DFT results

With PET-OMat-S (machine-learned potential), we obtain for monoclinic In4MnMgSe3S5 (space group Cm) a mean atomic volume of 24 Å^3/atom.

Experimentally, Sn3Yb (Pm-3m) has a volume of 25.68 Å³/atom (diffraction). Calculations on AuCu3-type Sn3Yb with SevenNet-l3i5 (machine-learned potential) yield a mean atomic volume of 27 Å^3/atom.

With r2SCAN+D3(BJ)-ATM, we obtain for monoclinic Sb2OSSe (space group C2/m) a mean atomic volume of 23 Å^3/atom.

With DFT (PBEsol), we obtain for orthorhombic PdPtSi (space group Amm2) a mean atomic volume of 14 Å^3/atom.

Calculations on tetragonal TlLi2AsS4 (space group I-42m) with HSE06 hybrid DFT yield a mean atomic volume of 23 Å^3/atom.

When Sn4Au (Aea2) is measured, the volume is 24.84 Å³/atom (diffraction). With r2SCAN meta-GGA, we obtain for eta-Sn4Au (space group Ccce) a mean atomic volume of 26 Å^3/atom.

Calculations on tetragonal Ba8SbAs3H4 (space group I4mm) with HSE06 hybrid DFT yield a mean atomic volume of 30 Å^3/atom.

With r2SCAN meta-GGA, we obtain for cubic PbRh3Mo12 (space group Fm-3) a mean atomic volume of 16 Å^3/atom.

Calculations on Nb2Co3Zn2 (space group R-3m) with PET-OMat-S (machine-learned potential) yield a mean atomic volume of 14 Å^3/atom.

With DFT (PBEsol), we obtain for Pb3Sn2Se2Te3 (space group C2/m) a mean atomic volume of 30 Å^3/atom.

Experimentally, TaTe2 (C2/m) has a volume of 26.32 Å³/atom (diffraction). Calculations on rhombohedral tantalum(IV) telluride (space group R3m) with r2SCAN+D3(BJ) yield a mean atomic volume of 27 Å^3/atom.

Calculations on monoclinic Ti6AsPO (space group Cm) with WC yield a mean atomic volume of 14 Å^3/atom.

Calculations on Hf3TiN (space group Pm-3m) with DFT (PBEsol) yield a mean atomic volume of 17 Å^3/atom.

Calculations on trigonal Pd2LaBaSb2 (space group P-3m1) with MACE-MPA-0 (machine-learned potential) yield a mean atomic volume of 28 Å^3/atom.

Calculations on tetragonal BSi2P (space group I-42d) with SevenNet-l3i5 (machine-learned potential) yield a mean atomic volume of 16 Å^3/atom.

With r2SCAN meta-GGA, we obtain for Sc4AsS2 (space group Cmcm) a mean atomic volume of 19 Å^3/atom.

Calculations on tetragonal Pt6FeCr (space group P4/mmm) with DFT (PBEsol) yield a mean atomic volume of 14 Å^3/atom.

With r2SCAN meta-GGA, we obtain for trigonal ZrLiCsF6 (space group P312) a mean atomic volume of 18 Å^3/atom.

Calculations on V4Nb2MoWTe16 (space group Amm2) with r2SCAN+rVV10 yield a mean atomic volume of 26 Å^3/atom.

In the lab, SnTa2O6 (Cc) shows a volume of 12.85 Å³/atom (diffraction). Calculations on monoclinic SnTa2O6 (space group C2/c) with r2SCAN+D3(BJ) yield a mean atomic volume of 13 Å^3/atom.

With PET-OMat-S (machine-learned potential), we obtain for rhombohedral Sn4AgNi2 (space group R-3m) a mean atomic volume of 21 Å^3/atom.

Calculations on tetragonal Nb2ScSi2 (space group P4/mbm) with r2SCAN meta-GGA yield a mean atomic volume of 16 Å^3/atom.

With r2SCAN+D3(BJ)+SOC, we obtain for rhombohedral In4P3Sb (space group R3m) a mean atomic volume of 28 Å^3/atom.

Calculations on tetragonal Mn5WTi4 (space group P4/mmm) with MACE-MPA-0 (machine-learned potential) yield a mean atomic volume of 13 Å^3/atom.